1. Ga2TeSSe [Cc]: PET-OMAD-S (machine-learned potential) volume 28.2 Å³/atom
2. hexagonal MgPtGa [P6$_3$/mmc, hexagonal]: r2SCAN density of states within about 0.4 eV of the Fermi level 0.294 states/eV per atom
3. tetragonal ZrNi$_2$Si$_2$ [I4/mmm, tetragonal]: LAK (remark: doubtful: it includes the strain energy of another functional's geometry) formation energy -0.74 eV/atom
4. orthorhombic BaSrCa$_2$Ag$_2$ [Amm2, orthorhombic], 1/1 SL: r2SCAN volume 35.6 Å³/atom
5. monoclinic Sr$_2$La$_2$CoRh [C2/m, monoclinic], 2/2 SL: BEEF-vdW volume 32.7 Å³/atom
6. Hf2Au2InGa [R3m], 1 + 1 superlattice: r2SCAN bulk modulus 132 GPa
7. tetragonal Bi$_2$VSbO$_8$ [I$\bar{4}$, tetragonal], 1/1 SL: PBEsol (remark: doubtful) electron effective mass 3.06 m_e
8. orthorhombic Ta$_2$Nb$_2$FePt [Cmme, orthorhombic], 1/1 SL: SevenNet-0 (machine-learned potential) volume 16.8 Å³/atom
9. tetragonal NaPoSe$_2$ [I4$_1$/amd, tetragonal]: HSE06 (remark: doubtful: it includes the strain energy of another functional's geometry) formation energy -0.57 eV/atom
10. cubic BaSrFeRuO$_6$ [F$\bar{4}$3m, cubic], 1/1 SL: LDA (remark: not the ground state; doubtful: it includes the strain energy of another functional's geometry) formation energy -2.35 eV/atom
11. Ca2Cu2AsSb [Pmma]: r2SCAN lattice constant a 8.147 Å, lattice constant b 4.297 Å, lattice constant c 7.453 Å, density 5.142 g/cm³, mean distance to the nearest neighbour 2.677 Å, mean distance from Ca to its 12 nearest neighbours 3.212 Å
12. orthorhombic Au$_4$TiCu [Amm2, orthorhombic], 1/1 SL: PBEsol density 15.67 g/cm³, mean distance to the nearest neighbour 2.773 Å, lattice constant a 3.965 Å, lattice constant b 3.962 Å, lattice constant c 12.13 Å, mean distance from Cu to its 12 nearest neighbours 2.812 Å
13. orthorhombic Au$_8$CuAgIn$_2$ [Pmma, orthorhombic], 2/2 SL: PBEsol density of states within about 0.4 eV of the Fermi level 0.286 states/eV per atom
14. hexagonal ZrPd$_2$Ga [P6$_3$/mmc, hexagonal]: LDA calculated band gap 0.00 eV
15. orthorhombic Au$_3$InBiSb [Cmmm, orthorhombic], 1/1 SL: SevenNet-0 (machine-learned potential) volume 25.2 Å³/atom
16. WSTe, 2D slab, parallel bilayer, S-on-W stacking: LDA (remark: doubtful) electron affinity 3.28 eV
17. monoclinic GeSeS [Pc, monoclinic], 1/1 SL: r2SCAN-L hole mass (harmonic mean over directions) 0.632 m_e
18. cubic antiperovskite Sr3SiO [Pm-3m]: PBEsol volume 24.8 Å³/atom [measured: Sr3SiO (Pnma): volume 25.54 Å³/atom (diffraction)]
19. orthorhombic ZrTiTa$_2$Co$_2$ [Cmme, orthorhombic], 2/2 SL: r2SCAN volume 15.7 Å³/atom
20. CoRu2Sb [P4/mmm]: PBEsol (remark: not the ground state) volume 14.2 Å³/atom
21. monoclinic Pd2TeSeS2 [P21, No. 4], 2/2 superlattice: r2SCAN0 calculated band gap 2.42 eV
22. Ca2AgO3 [C2/m]: PBEsol volume 13.3 Å³/atom
23. orthorhombic ordered GaAs$_{0.5}$P$_{0.5}$ [Pmc2$_1$, orthorhombic], 1/1 SL: HSE06 calculated band gap 1.71 eV [measured: GaAs0.5P0.5 (alloy, F-43m): band gap 2.0 eV (300 K)]
24. orthorhombic FeRuN$_4$ [P2$_1$2$_1$2, orthorhombic], 2/2 SL: r2SCAN mean distance from Fe to its 6 nearest neighbours 1.991 Å